ordered ZrSe1.75S0.25 in R3m, no. 160; PET-OMAD-S (machine-learned potential); formation energy -1.37 eV per atom
disilicon carbide in I41/amd, no. 141; MACE-MPA-0 (machine-learned potential) (remark: doubtful: it relaxed to a cell whose proportions differ from the given one's by over 8%); formation energy 0.10 eV per atom
WMo2Cr in P4/mmm, no. 123; r2SCAN+rVV10; formation energy 0.12 eV per atom
MgNi2In4 in R-3m, no. 166; r2SCAN; formation energy -0.13 eV per atom
LuNi in Pnma, no. 62; HSE06 (remark: doubtful: it includes the strain energy of another functional's geometry); formation energy -0.47 eV per atom [experimental value: formation enthalpy = -94.59 kJ/mol (powder, high-temperature direct synthesis calorimetry)]
ScCo2Zn in Cmcm; BEEF-vdW (remark: doubtful); formation energy -0.20 eV per atom
V2Mn3Al in P4/mmm; SOGGA (remark: doubtful: it includes the strain energy of another functional's geometry); formation energy -0.13 eV per atom
Lu4Te3S2O2 in C2, no. 5; PBEsol; formation energy -1.98 eV per atom
TaPt in P4/mmm, no. 123; optB86b-vdW (remark: doubtful: it includes the strain energy of another functional's geometry); formation energy -0.65 eV per atom
cadmium germanium phosphide chalcopyrite; PBEsol; formation energy -0.10 eV per atom [experimental value: formation enthalpy = -97.2 kJ/mol, or -0.252 eV/atom]
NbRuAu in Cmcm, no. 63; r2SCAN; formation energy -0.19 eV per atom
PtAg3HgCu3 in Pmmm, no. 47; SevenNet-0 (machine-learned potential); formation energy 0.10 eV per atom
Nb5C2 in C2/c, no. 15; r2SCAN+SOC (remark: doubtful: it includes the strain energy of another functional's geometry); formation energy -0.45 eV per atom
PtCo2NiGe4 in Pm; PBEsol; formation energy -0.37 eV per atom
cadmium cyanamide in R-3m, no. 166; LDA; formation energy -0.08 eV per atom
RbLiHgF6 in P312, no. 149; PET-MAD-S 1.6 (machine-learned potential); formation energy -1.96 eV per atom
In6Sn in R-3, no. 148; r2SCAN (remark: doubtful: it includes the strain energy of another functional's geometry); formation energy 0.05 eV per atom
TlCuHfS3 in Cmcm, no. 63; r2SCAN; formation energy -1.19 eV per atom
Cu2NiO3 in Pmmn, no. 59; HSE06 (remark: not the ground state; doubtful: it includes the strain energy of another functional's geometry); formation energy -0.89 eV per atom
RhCo4Pt3 in C2/m, no. 12; PBEsol; formation energy 0.00 eV per atom
TiMn2Ga5 in I4/mmm, no. 139; MACE-MPA-0 (machine-learned potential); formation energy -0.27 eV per atom
In2AlSb3 in Cmc21, no. 36; PBEsol; formation energy 0.01 eV per atom
Cs4Cu3AgO4 in Fmm2, no. 42; r2SCAN+D3(BJ); formation energy -1.01 eV per atom
La3Rh2InGa2 in Amm2, no. 38; LDA (remark: doubtful: it includes the strain energy of another functional's geometry); formation energy -0.65 eV per atom